DFT results

| Crystal | Space group | System | Method | Remark | Result | experimental value |
|---|---|---|---|---|---|---|
| cadmium(II) telluride (CdTe) | - | +1.2% uniaxial strain along [001] | rSCAN | - | energy difference ΔE with respect to the unstrained lattice 0.352 meV/atom; axial stress under uniaxial loading (tensile positive) 0.296 GPa | - |
| YTaAg2Cu8 | #160 | +2% biaxial strain in the (0001) plane | SevenNet-l3i5 (machine-learned potential) | - | energy difference ΔE with respect to the unstrained lattice 6.459 meV/atom; avg. in-plane stress (+ = tension) 3.535 GPa | - |
| ordered CuIn0.5Al0.5O2 | #164 | - | PBE | - | ρ 5.654 g/cm³; ⟨d_NN⟩ 1.920 Å; unit-cell edge length a 3.111 Å; cell parameter along the c axis 11.67 Å; average of the 6 shortest interatomic distances from the Al site 2.012 Å | - |
| aluminum trihydride (AlH3) | #167 | -0.8% biaxial strain in the (0001) plane | r2SCAN | - | volume 8 Å³ per atom | unstrained AlH3 (Pnnm): volume 9.52 Å³/atom (293 K, diffraction) |
| PbCl2-type barium dichloride | - | +0.75% biaxial strain in the (100) plane | PET-OMat-S (machine-learned potential) | - | energy difference ΔE with respect to the unstrained lattice 0.429 meV/atom; avg. in-plane stress (+ = tension) 0.304 GPa | - |
| Rh3Ag3Sb2 | P4mm | - | MACE-MPA-0 (machine-learned potential) | - | single-crystal elastic constant C44 32.59 GPa | - |
| TiSi2C3 | #156 | - | PET-OMat-S (machine-learned potential) | - | isotropic shear modulus μ (Hill approximation) 91.68 GPa; E_Hill 235.7 GPa; single-crystal elastic constant C11 362.5 GPa; single-crystal elastic constant C12 103.7 GPa; single-crystal elastic constant C13 82.48 GPa; single-crystal elastic constant C33 384.1 GPa | - |
| aluminium nitride (AlN) | #216 | - | r2SCAN | - | Hill-averaged Poisson ratio 0.243; calculated Vickers hardness (empirical relation) 19.82 GPa; isotropic aggregate V_P 10.90 km s⁻¹; S-wave velocity of the polycrystalline material 6.357 km s⁻¹; elastic Debye temperature θ_D 959.4 K | AlN (P63mc): Poisson's ratio 0.245 (ceramic, hot pressed, nearly 100% dense), Knoop hardness 12 GPa (295 K), longitudinal speed of sound 11350 m/s, transverse speed of sound 6280 m/s (ceramic); AlN (wurtzite, P63mc): Debye temperature 680 °C |
| RuCo2PtSi4 | #166 | - | SevenNet-0 (machine-learned potential) | doubtful: it relaxed to a cell whose proportions differ from the given one's by over 8% | formation enthalpy -0.5 eV/atom | - |
| Li5NiSi2O8 | C2 | - | PBE+U | - | unit-cell edge length a 7.329 Å; unit-cell parameter b 7.415 Å; cell parameter along the c axis 6.268 Å; conventional unit cell angle β 90.20 deg | - |
| ordered Ga0.5Al0.5Sb0.375As0.625 | #6 | - | PBEsol | - | formation enthalpy -0.2 eV/atom | - |
| ordered CaSe0.25Te0.75 | #115 | - | r2SCAN | - | volume 38 Å³ per atom | - |
| half-Heusler HfPtGe | F-43m | - | PBEsol | - | single-crystal elastic constant C44 83.11 GPa; Hill-averaged Poisson ratio 0.322; isotropic aggregate V_P 4.405 km s⁻¹; S-wave velocity of the polycrystalline material 2.255 km s⁻¹; elastic Debye temperature θ_D 282.0 K | - |
| Ba2TiSnO6 | #123 | +2% uniaxial strain along [001], other dimensions held | HSE06 | - | computed E_gap 3.7 eV | - |
| LuSc4N5 | I4/m | - | PET-OMat-S (machine-learned potential) | - | compression modulus 188 GPa | - |
| AgO | P42/mmc | +1.6% biaxial strain in the (001) plane | PBEsol | - | lowest zone-centre optic mode frequency (negative when imaginary) 121.7 cm-1 | - |